DFT results

Ti2SnSi3O12 (space group P1) by SevenNet-0+D3(BJ) (machine-learned potential) → average volume per atom 15.4 Å³ per atom
cubic perovskite barium titanate by GGA-PBE → average volume per atom 13.1 Å³ per atom [measured: volume = 12.87 Å³/atom (diffraction)]
FeCoNiPt (space group Imm2) by EAM (force field) → average volume per atom 11.8 Å³ per atom
MnSeO4 (space group Cmcm) by r2SCAN meta-GGA → average volume per atom 13.1 Å³ per atom [measured: MnSeO4 (Pnma): volume = 13.39 Å³/atom (diffraction)]
MoO3 (space group Pm-3m) by PET-OMAD-S (machine-learned potential) → average volume per atom 13.6 Å³ per atom [measured: MoO3 (Pnma): volume = 12.69 Å³/atom (diffraction)]
In10Al2AsPSb10 (space group P1) by MACE-MPA-0 (machine-learned potential) → average volume per atom 33.6 Å³ per atom
K4CdAs2 (space group R-3m) by PET-OMat-S (machine-learned potential) → average volume per atom 39.6 Å³ per atom [measured: volume = 38.42 Å³/atom (diffraction)]
Tl3AsSeS2 (space group Cm) by GGA-PBEsol → average volume per atom 26.5 Å³ per atom
NiAuSn2 (space group P-3m1) by MACE-MPA-0 (machine-learned potential) → average volume per atom 20.4 Å³ per atom
BST50 (space group R3m) by GGA-PBE → average volume per atom 12.9 Å³ per atom
TaCo2Cu (space group P3m1) by PET-OMat-S (machine-learned potential) → average volume per atom 13.3 Å³ per atom
HfSnTe4 (space group P2/m) by PBE+D3(BJ) → average volume per atom 30.6 Å³ per atom
SnPb3SeS3 (space group Pm-3m) by DFT-LDA → average volume per atom 24.8 Å³ per atom
NbMoS4 (space group C2/m) by DFT-LDA → average volume per atom 17.5 Å³ per atom
TaTiC2 (space group P4/mmm) by GGA-PBEsol → average volume per atom 10.5 Å³ per atom
Al2SbAs (space group Pmn21) by DFT-LDA → average volume per atom 25.2 Å³ per atom